{"formula": "cubic perovskite rubidium lead trichloride", "case": "at 2 GPa", "xc": "GW (G0W0@PBE)", "calculated band gap [eV]": 2.97}
{"formula": "HfTiN2", "sg": "P4/mmm", "case": "+3% biaxial strain in the (001) plane, other dimensions held", "xc": "PBE", "calculated band gap [eV]": 0.00}
{"formula": "cubic perovskite lanthanum scandium oxide", "xc": "HSE06", "calculated band gap [eV]": 4.20, "experimental value": "LaScO3 (Pnma): band gap = 6.0 eV (onset of optical conductivity)"}
{"formula": "Zn2GeSiN4", "sg": "P21", "case": "-1% uniaxial strain along [100]", "xc": "WC", "calculated band gap [eV]": 2.44}
{"formula": "NaAgB2S4", "sg": "I422, no. 97", "xc": "HSE06@PBE", "calculated band gap [eV]": 2.61}
{"formula": "MgCd2Zn3O6", "sg": "P3m1, no. 156", "case": "under biaxial strain of +2% in the (0001) plane", "xc": "LDA", "calculated band gap [eV]": 0.22}
{"formula": "Mg2Br3I", "sg": "P3m1, no. 156", "case": "at 3 GPa", "xc": "vdW-DF-cx", "calculated band gap [eV]": 3.29}
{"formula": "AgCuCl2", "sg": "P3m1", "xc": "RPBE", "calculated band gap [eV]": 0.68}